First-principles data

| Crystal | Space group | Case | Functional | Remark | Result | measured |
|---|---|---|---|---|---|---|
| CoRu5 | Amm2 | - | r2SCAN meta-GGA | doubtful | mean atomic volume 13 Å³/atom | - |
| TiTa4Cr5 | P4/mmm | - | DFT (PBEsol) | - | B0 222 GPa | - |
| WGeO4 | Pnna, No. 52 | - | r2SCAN meta-GGA | - | cell length a 5.546 Å; lattice constant b 11.42 Å; c lattice constant 4.986 Å; crystallographic density Dx 6.743 g cm⁻³; mean nearest-neighbor separation 1.866 Å; shortest W–neighbor distance in the first coordination shell 1.809 Å | - |
| BaHg4Sb2 | C2/m, No. 12 | - | r2SCAN meta-GGA | - | density of electronic states g(E) within roughly 0.2 eV on either side of the Fermi level 0.369 states/eV per atom | - |
| InGa6As4Sb3 | Cm, No. 8 | - | PET-OMat-S (machine-learned potential) | - | B0 50 GPa | - |
| TiP2O6F2 | P-3m1, No. 164 | - | HSE06+D3 | - | computed band gap 4.1 eV | - |
| ErCuO3 | R-3c | - | DFT (PBEsol) | not the ground state | mean atomic volume 10 Å³/atom | - |
| CoPt2Ni9 | P-3m1 | -0.5% biaxial strain in the (0001) plane | PET-OMat-S (machine-learned potential) | - | E_strain 0.776 meV per atom; average in-plane stress (σxx + σyy)/2 (tensile > 0) -2.125 GPa | - |
| Al2TeSe | P-6m2 | - | r2SCAN+D3(BJ) | - | computed band gap 1.2 eV | - |
| Si2H4O2SSe | Pc | at 1 GPa | r2SCAN+D3(BJ) | - | direction-averaged hole mass mh (harmonic mean) 2.681 m₀ | - |
| Hf2Ge | I4/mcm, No. 140 | -3% uniaxial strain along [110] | DFT (PBEsol) | - | mean atomic volume 19 Å³/atom | - |
| LuV2 | P6/mmm | - | r2SCAN meta-GGA | - | density of electronic states g(E) within roughly 0.2 eV on either side of the Fermi level 0.900 states/eV per atom; mean Fermi speed 2.942 10⁵ m/s; shear modulus (VRH average) 48.27 GPa; isotropic Young's modulus in the Voigt–Reuss–Hill (VRH) scheme 126.7 GPa; elastic stiffness c11 193.5 GPa; elastic stiffness c12 93.22 GPa | - |
| NaBeSb | P4/nmm, No. 129 | - | SevenNet-0 (machine-learned potential) | - | mean atomic volume 22 Å³/atom | NaBeSb (P63/mmc): volume = 23.10 Å³/atom (diffraction) |
| Zr3ReAl3Si2 | P-62m, No. 189 | +1% uniaxial strain along [0001] | HSE06 hybrid DFT | - | mean atomic volume 17 Å³/atom | - |
| Nb5Ir7 | Pmm2, No. 25 | at 8 GPa | r2SCAN meta-GGA | - | mean atomic volume 15 Å³/atom | - |
| vacancy-ordered double perovskite rubidium chloroplatinate | - | +0.5% biaxial strain in the (001) plane | r2SCAN meta-GGA | doubtful | direction-averaged hole mass mh (harmonic mean) 2.780 m₀ | - |
| YSi2 | P6/mmm | - | DFT (PBEsol) | - | computed band gap 0.0 eV | YSi2 (phase not stated): band gap = 0 eV (metallic, no gap) |
| Ga2Al5Sb7 | R3m | +2% biaxial strain in the (0001) plane | HSE06 hybrid DFT | - | computed band gap 0.8 eV | - |
| VPb2 | P6_222, No. 180 | - | r2SCAN meta-GGA | not the ground state | ΔEf 0.4 eV per atom | - |
| Hf3NbC2Si2 | P3m1, No. 156 | +4.5% uniaxial strain along [1-100] | r2SCAN meta-GGA | - | mean transverse strain ε_trans -1.284 % | - |
| IrCu5 | R32, No. 155 | -1.5% biaxial strain in the (10-10) plane | HSE06 hybrid DFT | - | computed band gap 0.0 eV | - |
| VSn2S6 | R-3, No. 148 | - | rVV10 | - | mean atomic volume 22 Å³/atom | - |
| Sn4Ta4TeSe3 | I4mm | - | r2SCAN+D3(BJ) | - | mean atomic volume 23 Å³/atom | - |
| ZrMoSi | Pnma, No. 62 | -1% biaxial strain in the (100) plane | GAM | - | density of electronic states g(E) within roughly 0.4 eV on either side of the Fermi level 0.467 states/eV per atom; E_strain 4.834 meV per atom; average in-plane stress (σxx + σyy)/2 (tensile > 0) -4.151 GPa | - |
| Y4CuZnGa2 | R-3m | - | DFT (PBEsol) | - | density of electronic states g(E) within roughly 0.2 eV on either side of the Fermi level 0.815 states/eV per atom | - |
| iridium | - | +1.5% biaxial strain in the (110) plane | MEAM (force field) | - | E_strain 14.99 meV per atom; average in-plane stress (σxx + σyy)/2 (tensile > 0) 11.03 GPa | - |
| Cd4AgAl3 | P4/mmm, No. 123 | - | HSE06 hybrid DFT | without LO-TO splitting | highest-frequency Γ mode without LO–TO splitting 206 cm-1 | - |
| Ca3La3As2PS3 | Cm, No. 8 | - | DFT (PBEsol) | - | mean atomic volume 26 Å³/atom | - |
| Na3TaSe4 | I-42m, No. 121 | - | GAM | - | ΔEf -0.8 eV per atom | - |
| Zr3O | R-3c | +3% biaxial strain in the (11-20) plane | HSE06 hybrid DFT | - | mean atomic volume 18 Å³/atom | unstrained Zr3O (R-3c): volume = 17.83 Å³/atom (diffraction) |
| Hg2SiTe4 | P1, No. 1 | - | r2SCAN meta-GGA | doubtful | effective mass of electrons 0.21 m₀ | - |
| vanadium(II) selenide | Cmcm, No. 63 | - | SevenNet-0 (machine-learned potential) | doubtful: it relaxed to a cell whose proportions differ from the given one's by over 8% | mean atomic volume 18 Å³/atom | VSe (P63/mmc): volume = 16.59 Å³/atom (diffraction) |